Calculated properties

LiTi2O4 in I41/amd, point defect Fe_Li, 1/4 substitution by GGA-PBE -> substitution energy 3.76 eV
PtCu4 in Immm by GGA-PBE -> volume 12.8 Å³ per atom
alpha-Ga2O3 in R-3c, neutral Li interstitial, 40-atom cell, Ga-rich by DFT-LDA -> formation energy 0.77 eV
B2 AlPd in Pm-3m by GGA-PBEsol -> density of states within about 0.2 eV of the Fermi level 0.315 states/eV per atom
MoReS4, Bi substituting for Re in a sheet, under +1.6% of biaxial strain in its plane, 25% Bi by r²SCAN -> density of states within about 0.4 eV of the Fermi level 0.150 states/eV per atom
cadmium(II) chloride in R-3m, nanosheet, 2-layer stack by PBEsol+D3(BJ) -> ionization energy 7.93 eV
BaCd2Sb2(11-20) slab in P-3m1, 4.9 Å thick film by PBE+D4 -> electron affinity 3.00 eV
W3MoS4Se4 in Pm by rev-vdW-DF2 -> formation energy -0.78 eV per atom
LaY2TaO7 in Cmcm by r²SCAN -> volume 13.7 Å³ per atom
HfTiSi2(010) slab in Pmc21, 15.4 Å thick film by DFT-LDA -> density of states within about 0.2 eV of the Fermi level 0.631 states/eV per atom
Cd2SbPS6 in Cm by PET-MAD-S 1.6+D3(BJ) (machine-learned potential) -> volume 23.1 Å³ per atom
dititanium carbide in C2/m, point defect P_C, 1/12 substitution by GGA-PBE -> lattice constant a 5.399 Å, lattice constant b 3.115 Å, lattice constant c 5.155 Å, mean distance from the doped site to its 6 nearest neighbours 2.326 Å, change in volume per atom 2.234 %
CrCS in Pmn21, point defect V_C⁰, 24-atom host supercell, chemical potentials taken from the elemental phases by MACE-MPA-0 (machine-learned potential) (remark: doubtful: it relaxed to a cell whose proportions differ from the given one's by over 8%) -> formation energy -1.00 eV
SiGe in P3m1, point defect Ge_Si⁰, 36-atom simulation cell, Si-rich chemical potentials by PET-OMat-S (machine-learned potential) -> formation energy -0.10 eV
Hf2Nb3CN4 in Immm by GGA-PBE -> density of states within about 0.4 eV of the Fermi level 0.393 states/eV per atom
modified spinel magnesium orthosilicate, point defect Li_i⁰, 28-atom simulation cell by rSCAN -> calculated widest gap near the Fermi level 5.477 eV, calculated gap between filled and empty levels 0.000 eV; vs expt.: undoped Mg2SiO4 (forsterite, Pnma): band gap 8.7 eV (300 K, normal-incidence specular reflectance)
tetragonal barium peroxide(001) slab, 6.8 Å thick film by HSE06@PBE -> calculated band gap 4.22 eV
face-centered cubic cobalt(110) slab, 13.7 Å thick film by GGA-PBE -> magnetic moment 1.74 μB per atom
Ta3NbC2S4, sheet by r²SCAN -> density of states within about 0.4 eV of the Fermi level 0.261 states/eV per atom, energy of mixing from Nb2CS2 and Ta2CS2 as such sheets -2.873 meV/atom
GaAlNP in R3m, point defect V_P⁰, 52-atom simulation cell by r²SCAN -> density of states within about 0.4 eV of the Fermi level 0.087 states/eV per atom
cristobalite-type boron arsenate by HSE06@PBE -> calculated widest gap near the Fermi level 6.340 eV, calculated gap between filled and empty levels 6.340 eV
SnGe3Si2N8 in C2, neutral Ge-on-Si antisite, 28-atom cell by GGA-PBEsol -> mean outward shift of the defect site's first shell of neighbours 0.091 Å, largest shift of a host atom 0.102 Å
WGeSi, thin film exposing the (100) face, roughly 8 angstroms thick by GGA-PBEsol -> work function 4.91 eV
ScAlSb2 in R3m, (11-20) surface, 6.7 Å film by HSE (remark: doubtful: the cell's symmetry or starting geometry may have kept it from a lower structure) -> ionization energy 5.09 eV
Ga2Al2As3P in Fmm2 by GGA-PBE -> density 4.075 g/cm³, mean distance to the nearest neighbour 2.428 Å, lattice constant a 8.033 Å, lattice constant b 8.034 Å, lattice constant c 11.35 Å, mean distance from P to its 4 nearest neighbours 2.402 Å
B20 cobalt monosilicide(001) slab, 8.8 Å thick film by GGA-PBEsol -> surface energy 2.24 J/m²
Al3InP4 in P-43m by WC -> hole mass (harmonic mean over directions) 0.346 m_e, energy of mixing from AlP and InP in the F-43m structure 9.154 meV/atom
4H hexagonal elemental silver(0001) slab, 7.0 Å thick film by GGA-PBEsol -> surface energy 1.05 J/m²; vs expt.: Ag (Fm-3m): mean surface energy 1.14 J/m² (crystal-vapour)
baddeleyite-type TiO2 in P21/c, (001) surface, 10.0 Å film by GGA-PBE -> ionization energy 7.62 eV; vs expt.: TiO2 (P42/mnm): ionisation energy 7.36 eV (single crystal, (001) face, photoelectron spectroscopy)
C14 CaMg2, point defect V_Mg⁰ (12-fold site), 36-atom simulation cell by DFT-LDA -> density of states within about 0.4 eV of the Fermi level 0.695 states/eV per atom
Sc4InN5(100) slab in C2/m, 18.4 Å thick film by GGA-PBEsol -> work function 3.42 eV
Ta2AsP in P-6m2, point defect V_P⁰, 36-atom host supercell, chemical potentials taken from the elemental phases by MACE-MPA-0 (machine-learned potential) -> formation energy 3.72 eV